{"compound": "CuGaAlSbTe₂", "space_group": "Imm2", "method": "HSE06", "calculated least direct gap [eV]": 0.96}
{"compound": "Pd₃W₄Se₄S₁₀", "space_group": "C2", "method": "optB86b-vdW", "volume [Å³/atom]": 20}
{"compound": "Tl₃PO₃S", "space_group": "R3̄", "method": "r²SCAN+rVV10", "net magnetic moment [μB/atom]": 0.0}
{"compound": "Sc-Rh-Be compound ScRh₃Be", "space_group": "Pm3̄m", "method": "r2SCAN", "net magnetic moment [μB/atom]": 0.0}
{"compound": "YbNiPF", "space_group": "P4/nmm", "method": "phonons alone in PBEsol, at 300 K", "mean free path of electrons at 300 K [nm]": 4.4}
{"compound": "KBi₂CuS₄ (potassium bismuth copper sulfide)", "space_group": "C2/m", "method": "r²SCAN, of the electrons alone, at long wavelengths", "birefringence": 0.729, "refractive index": 2.897}
{"compound": "AgBr", "space_group": "P63/mmc", "experiment": "AgBr (Fm-3m): formation enthalpy = -100.4 kJ/mol (298.15 K)", "method": "r2SCAN", "formation energy [eV/atom]": -0.4}
{"compound": "Nb3Ir", "space_group": "Pm-3n", "method": "phonons alone in r²SCAN, at 300 K", "mean free path of electrons at 300 K [nm]": 5.4}
{"compound": "AgSiAs", "space_group": "R3m", "method": "derived from G₀W₀@r²SCAN (with r²SCAN's spin-orbit coupling added)", "calculated mismatch between 0.95 eV and the gap by G0W0 with spin-orbit coupling [eV]": 0.34}
{"compound": "zircon-type HoVO₄", "experiment": "volume = 13.30 Å³/atom (diffraction)", "method": "r2SCAN", "volume [Å³/atom]": 13}
{"compound": "TlF-II", "method": "optB86b-vdW", "net magnetic moment [μB/atom]": 0.0}
{"compound": "SrInAsO", "space_group": "R3m", "method": "HSE06", "calculated band gap [eV]": 1.6}
{"compound": "MnGeP₂", "space_group": "I4̄2d", "method": "r²SCAN, averaged at 300 K", "mean hole mass [mₑ]": 1.20}
{"compound": "LiAcSb2Se", "space_group": "I4/mmm", "method": "r²SCAN+rVV10", "formation energy [eV/atom]": -1.2}
{"compound": "NaCuO (sodium copper oxide)", "space_group": "Cmcm", "method": "r²SCAN with independent particles and HSE06's gap", "spread of the onset of absorption between polarisations [eV]": 1.11}
{"compound": "RbZr₃C₂O₂", "space_group": "P3m1", "method": "PBEsol", "net magnetic moment [μB/atom]": 0.0}